WC run on In3AlP4 [P-4m2] finished: volume = 24.0 Å³/atom
PET-OMat-S (machine-learned potential) run on B1 KH finished: formation energy = -0.22 eV/atom [observed: formation enthalpy -58 kJ/mol, or -0.301 eV/atom (298 K, calorimetry)]
DFT-PBEsol run on HgCr2S4 [Fd-3m], -2% uniaxial strain along [001] finished: density = 5.498 g/cm³, mean distance to the nearest neighbour = 2.389 Å, shortest distance from Cr to its first shell of neighbours = 2.372 Å, longest distance from Cr to its first shell of neighbours = 2.385 Å, mean transverse strain = 0.777 % [observed: unstrained HgCr2S4 (spinel, Fd-3m): density 5.32 g/cm³]
SevenNet-l3i5 (machine-learned potential) run on cassiterite (SnO2), biaxially strained by -1.2% in the (110) plane finished: volume = 12.4 Å³/atom [observed: unstrained SnO2 (P42/mnm): volume 11.91 Å³/atom (diffraction)]
r2SCAN+D3(BJ) run on ordered WS1.5Te0.5 [#31] finished: volume = 19.9 Å³/atom
HSE06@PBE run on NbInPb2O6 [#123] finished: calculated smallest direct gap = 3.277 eV
AM05 run on ordered Mg0.2Hg0.4Zn0.4O [#12] finished: formation energy = -1.16 eV/atom
vdW-DF-cx run on β-Si3N4 [P63/m], started as P63 finished: volume = 10.6 Å³/atom [observed: volume 10.39 Å³/atom (200 K, diffraction)]
DFT-PBE run on B2 HgLa finished: density of states within about 0.2 eV of the Fermi level = 1.463 states/eV per atom, mean Fermi velocity = 3.062 10⁵ m/s
PBE+U run on Al3Cd6Eu2 [#167] finished: volume = 24.1 Å³/atom
DFT (LDA) run on Al4As3PO16 [#82], uniaxial strain ε = +3% along [001] finished: electron effective mass = 0.64 m_e
DFT (LDA) run on ordered InTe0.5Se0.25S0.25 [#156] (remark: doubtful: the gap is so narrow that the bands may be crossed or inverted) finished: calculated band gap = 0.12 eV
DFT-r2SCAN run on GeSb2SeTe3, nanosheet (remark: doubtful) finished: ionization potential = 5.23 eV
DFT-PBE run on CdCu3S2Se2 [P3m1], at 8 GPa finished: elastic constant C33 = 160.6 GPa, elastic constant C44 = 6.82 GPa
PBE+U run on In3VO6 [#146] finished: calculated band gap = 0.39 eV
DFT-PBE run on Ag3Cu3Sn2 [Pmm2], -2% biaxial strain in the (001) plane finished: calculated band gap = 0.00 eV